Simulation summary

* hexagonal SiSn (P63mc): PBEsol ΔEf 0.1 eV atom⁻¹
* monoclinic In5Ga3P3Sb5 (Pm), +2.4% biaxial strain in the (100) plane: r2SCAN cell volume per atom 30 Å³ per atom
* tetragonal scandium orthotantalate (ScTaO4) (I-4m2): MACE-MPA-0 (machine-learned potential) stiffness matrix element C44 40.75 GPa, Hill-averaged Poisson ratio 0.349, polycrystalline longitudinal elastic wave velocity vl 6.347 km/s, transverse acoustic velocity vT in polycrystalline form 3.058 km/s, elastic-constant Debye temperature TD 429.7 K
* Mn15Fe8B6 (Fm-3m): PBE largest local spin magnetic moment μ_spin 2.730 μ_B
* rocksalt silver monobromide, started as P21/m: r2SCAN+D3(BJ)+SOC Hill-averaged Poisson ratio 0.399, polycrystalline longitudinal elastic wave velocity vl 3.097 km/s, transverse acoustic velocity vT in polycrystalline form 1.270 km/s, elastic-constant Debye temperature TD 149.2 K [lab value: Poisson's ratio = 0.399, longitudinal speed of sound = 2.9 km/s, Debye temperature = 144 K]
* orthorhombic SnGe2O6 (C222): PBE (remark: doubtful) harmonic average of the effective mass of holes over crystal directions 3.336 m0
* ZrSe2 (Fm-3m): SevenNet-l3i5 (machine-learned potential) cell volume per atom 24 Å³ per atom
* monoclinic NbSbO5 (Cc), -2.4% biaxial strain in the (001) plane: PBE total energy per atom referenced to zero strain 11.61 meV/atom, mean in-plane stress (negative in compression) -6.218 GPa
* 3R-silver indium oxide: PET-OMat-S+D3(BJ) (machine-learned potential) (remark: without LO-TO splitting) highest Γ-point phonon frequency 583 cm-1 [lab value: highest zone-centre phonon = 614 cm⁻¹ (3-layer polytype, powder, Raman)]
* HInO2 (Pa-3), started as Pa-3: LDA calculated Eg 1.9 eV [lab value: HInO2 (Pmn21): optical gap = 3.7 eV (at an unstated temperature, by diffuse reflectance, on a powder)]
* GeBi4Te7 (P-3m1), +3% biaxial strain in the (0001) plane: rev-vdW-DF2 cell volume per atom 34 Å³ per atom
* β-HGaO2 (Pmn21): GW (G₀W₀@PBE) calculated Eg 5.4 eV [lab value: HGaO2 (α, orthorhombic, Pnma): optical gap = 5.27 eV (direct allowed, sol-gel film on quartz annealed at 300 C, UV-VIS absorption)]
* orthorhombic CaMgF4 (Pmn21): PBE+D3 calculated Eg 6.3 eV
* Co2In3Si (Fd-3m): PBE magnetic moment 0.0 μ_B/atom
* rhombohedral ZrVC2 (R-3m), -1.2% uniaxial strain along [11-20]: PBE cell volume per atom 11 Å³ per atom
* monoclinic Pt8GeSi3 (P2/m), +1% biaxial strain in the (001) plane: LDA electronic DOS in a window of about ±0.4 eV centered on the Fermi energy 0.277 states/eV per atom
* rhombohedral InCo3BiS2 (R-3m), -3% biaxial strain in the (0001) plane: PBEsol electronic DOS in a window of about ±0.2 eV centered on the Fermi energy 0.522 states/eV per atom, spin polarization around the Fermi energy 20.99 %, largest local spin magnetic moment μ_spin 0.255 μ_B, total energy per atom referenced to zero strain 22.12 meV/atom, mean in-plane stress (negative in compression) -7.842 GPa
* hexagonal CsBa2AsCl2 (P-6m2), +2.25% uniaxial strain along [11-20]: MACE-MPA-0 (machine-learned potential) total energy per atom referenced to zero strain 1.805 meV/atom, axial stress under uniaxial loading (tensile positive) 0.643 GPa
* MgAlCH (P4/mmm), -0.75% uniaxial strain along [110]: r2SCAN cell volume per atom 10 Å³ per atom
* 2H-copper(I) gallium oxide (P63/mmc), -0.5% biaxial strain in the (0001) plane: PBE frequency of the lowest Γ-point optical mode (negative values denote imaginary frequencies) 51.43 cm-1
* orthorhombic PIN (Pb2InNbO6) (Pmm2): r2SCAN+rVV10 CBM effective mass 0.45 m0
* zincblende SiGe: revPBE ΔEf 0.0 eV atom⁻¹
* monoclinic Ir4Pd4GeSi7 (Pm), +3% shear strain between [010] and [001]: PET-OMat-S (machine-learned potential) total energy per atom referenced to zero strain 3.019 meV/atom, stress in shear 2.146 GPa
* orthorhombic W2CoB2 (Immm), at 6 GPa: PET-MAD-S 1.6 (machine-learned potential) cell volume per atom 10 Å³ per atom [lab value: W2CoB2 (Immm) at ambient pressure: volume = 10.26 Å³/atom (diffraction)]
* hexagonal ReWSe2Te2 (P-6m2): r2SCAN+rVV10 electronic DOS in a window of about ±0.2 eV centered on the Fermi energy 0.375 states/eV per atom
* rhombohedral GaAl3P3As (R3m), +2.4% uniaxial strain along [0001]: MACE-MPA-0 (machine-learned potential) total energy per atom referenced to zero strain 5.482 meV/atom, axial stress under uniaxial loading (tensile positive) 3.423 GPa
* SnSi7C4Ge4 (P3m1), -0.8% biaxial strain in the (0001) plane: PET-OMat-S (machine-learned potential) total energy per atom referenced to zero strain 1.091 meV/atom, mean in-plane stress (negative in compression) -1.333 GPa
* orthorhombic GaAlAsBi (Pmm2), +1% uniaxial strain along [001]: r2SCAN cell volume per atom 27 Å³ per atom
* zinc-blende GaAs (F-43m), -1.5% biaxial strain in the (001) plane: GFN1-xTB (tight binding) total energy per atom referenced to zero strain 2.899 meV/atom, mean in-plane stress (negative in compression) -1.330 GPa
* rhombohedral In3AlO6 (R3), -3.6% biaxial strain in the (0001) plane: HSE06@PBE calculated Eg 3.6 eV
* fcc aluminium, at 12 GPa: EAM (force field) cell volume per atom 15 Å³ per atom [lab value: Al (Fm-3m) at ambient pressure: volume = 16.41 Å³/atom (diffraction)]
* trigonal HfNb2N3 (P-3m1): LDA electronic DOS in a window of about ±0.2 eV centered on the Fermi energy 0.423 states/eV per atom